Task: estimate the PBE+D3 result for CuPt-ordered Ga2AsSb [R3m] (remark: doubtful).
Answer: average DOS within approximately ±0.2 eV of the Fermi level 0.030 states/eV per atom

Q: What does GGA-PBEsol give for a 2D sheet of C (-1.2% biaxial strain in its plane) (remark: without LO-TO splitting)?
A: The top zone-centre optical mode is 1657 1/cm.

Q: What does GW (G0W0 from PBE) give for Cl1 In2 P1 [P-6m2]?
A: The calculated bandgap is 1.11 eV.

Q: What does GGA-PBE give for Ge3 N8 Si3 [P-6] (-1.5% biaxial strain in the (0001) plane)?
A: The unit-cell parameter a is 7.768 Å, the length of lattice vector c is 3.034 Å, the calculated density is 4.338 g/cm3, the average nearest-neighbour interatomic distance is 1.763 Å, the minimum distance from N to its nearest neighbors is 1.727 Å and the distance from nitrogen to the furthest atom in its first coordination sphere is 1.852 Å.

Task: estimate the DFT-LDA result for KBBF (KBe2BO3F2).
Answer: average electron effective mass 0.59 m_e

As measured, TiC (Fm-3m) has a formation enthalpy of -184.1 kJ/mol (298.15 K, oxygen bomb calorimetry).
Task: estimate the rev-vdW-DF2 result for rock-salt TiC.
Answer: formation energy -0.99 eV per atom

Task: estimate the r2SCAN+rVV10 result for Hf1 S4 Sn1 [P3m1].
Answer: average electron effective mass 0.56 m_e

Task: estimate the r²SCAN result for As2 Ga1 In6 P5 [I4mm] (+1.6% biaxial strain in the (001) plane).
Answer: unit-cell parameter a 3.927 Å, length of lattice vector c 38.59 Å, calculated density 5.934 g/cm3, average nearest-neighbour interatomic distance 2.661 Å, minimum distance from P to its nearest neighbors 2.475 Å and distance from phosphorus to the furthest atom in its first coordination sphere 3.144 Å

Task: estimate the GGA-PBE result for Cr9 Ga1 Ge1 Si1 [Pmm2].
Answer: unit-cell parameter a 4.561 Å, length of lattice vector b 4.561 Å and length of lattice vector c 13.69 Å

Q: What does r²SCAN give for a sheet of PdTe2 (-1% biaxial strain in its plane) (remark: without LO-TO splitting)?
A: The top zone-centre optical mode is 220 1/cm.

As measured, ZnTe (F-43m) has a band gap of 2.26 eV.
Q: What does HSE06+SOC give for sphalerite ZnTe?
A: The calculated bandgap is 1.80 eV.

Task: estimate the PET-OMAD-S (machine-learned potential) result for C1 Hf6 N3 [Pm] (-0.75% biaxial strain in the (100) plane).
Answer: V/N 13.6 Å3/atom